DFT results

Within HSE06+D3(BJ), ordered Li$_2$Se$_{0.25}$S$_{0.75}$ [Pm-3m, cubic] is found to have a calculated E$_{gap}$ of 4.01 eV. Within PBE0@PBE, ordered Ge$_{0.5}$Si$_{0.5}$C [R3m, rhombohedral] (+1% isotropic strain within the (0001) plane) is found to have a calculated E$_{gap}$ of 1.78 eV. Within HSE06, α-AlF$_3$ (at 2.5 GPa) is found to have a calculated E$_{gap}$ of 10.56 eV. Experiment gives AlF3 (R-3c) at ambient pressure a band gap of 11.0 eV (approximate value). Within r²SCAN, ordered Cs$_{0.25}$K$_{0.75}$F [Pm-3m, cubic] is found to have a calculated E$_{gap}$ of 5.78 eV. Within AM05, cubic SrF$_2$ [Fm-3m, cubic] (-0.8% isotropic strain within the (001) plane) is found to have a calculated E$_{gap}$ of 7.13 eV. L12 Pt$_3$Sn [Pm-3m, cubic] (at 2 GPa) was studied in PBE, where its calculated E$_{gap}$ equals 0.00 eV. 2H-SiC [P6$_3$mc, hexagonal] was studied in rSCAN, where its calculated E$_{gap}$ equals 2.67 eV. In the lab, it shows a band gap of 3.3 eV (2H, 298 K, indirect, approximate). Within HSE06, BAlN2 [P-4m2] is found to have a calculated E$_{gap}$ of 4.40 eV. hexagonal LiI was studied in PBE0, where its calculated E$_{gap}$ equals 6.15 eV. When LiI (P63mc) is measured, the optical gap is 6.12 eV (film, exciton spectrum). Within GW (G₀W₀@PBE), half-Heusler YNiSb (+3% strain along [001], no Poisson relaxation) is found to have a calculated E$_{gap}$ of 0.79 eV. Within WC, Li2PdGa [F-43m] is found to have a calculated E$_{gap}$ of 0.00 eV. Within HSE06@PBE, CaMg$_2$As$_2$ [P-3m1, trigonal] is found to have a calculated E$_{gap}$ of 1.94 eV. Within PBE0, antifluorite Li$_2$Se [Fm-3m, cubic] (+2% isotropic strain within the (111) plane) is found to have a calculated E$_{gap}$ of 4.82 eV. vacancy-ordered double perovskite Cs2SnCl6 [Fm-3m] (+1% biaxial strain in the (001) plane, other dimensions held) was studied in WC, where its calculated E$_{gap}$ equals 2.67 eV. In experiments on unstrained Cs2SnCl6 (vacancy-ordered double perovskite, Fm-3m), the band gap is 3.9 eV. Within GW (G₀W₀@PBE), cubic CdTe (+2.4% isotropic strain within the (001) plane) is found to have a calculated E$_{gap}$ of 1.24 eV. As measured, unstrained CdTe (F-43m) has a band gap of 1.5 eV (bulk). Within HSE06, GaBAs$_2$ [P-4m2, tetragonal] (+2.4% isotropic strain within the (001) plane) is found to have a calculated E$_{gap}$ of 1.37 eV. Within HSE06@PBE, low quartz (SiO$_2$) (-1% isotropic strain within the (0001) plane) is found to have a calculated E$_{gap}$ of 7.73 eV. Experiment gives unstrained SiO2 (α-quartz, P3121) a band gap of 8.9 eV. zinc-blende AlP [F-43m] was studied in WC, where its calculated E$_{gap}$ equals 1.46 eV. As measured, it has a band gap of 2.45 eV (300 K). Within HSE06, ordered AlP$_{0.5}$As$_{0.5}$ [P-4m2, tetragonal] is found to have a calculated E$_{gap}$ of 1.92 eV. Within PBEsol, L12 ScPt$_3$ (+4.5% strain along [001], no Poisson relaxation) is found to have a calculated E$_{gap}$ of 0.00 eV. Within GW (G₀W₀@PBEsol), rock salt SrSe is found to have a calculated E$_{gap}$ of 3.43 eV. As measured, it has a band gap of 3.81 eV (NaCl type, single crystal, 2 K, indirect, X conduction band to Gamma valence band). ordered Ga$_{0.5}$Al$_{0.5}$N [Pmc2$_1$, orthorhombic] was studied in HSE06@PBE, where its calculated E$_{gap}$ equals 4.36 eV. 2H-SnS$_2$ (-0.75% isotropic strain within the (0001) plane) was studied in HSE06@PBE (remark: doubtful: the cell may not be fully relaxed), where its calculated E$_{gap}$ equals 2.12 eV. In experiments on unstrained SnS2 (berndtite, P-3m1), the band gap is 2.1 eV. Within PBE0@PBE, GaAl3Sb4 [P-4m2] is found to have a calculated E$_{gap}$ of 2.02 eV.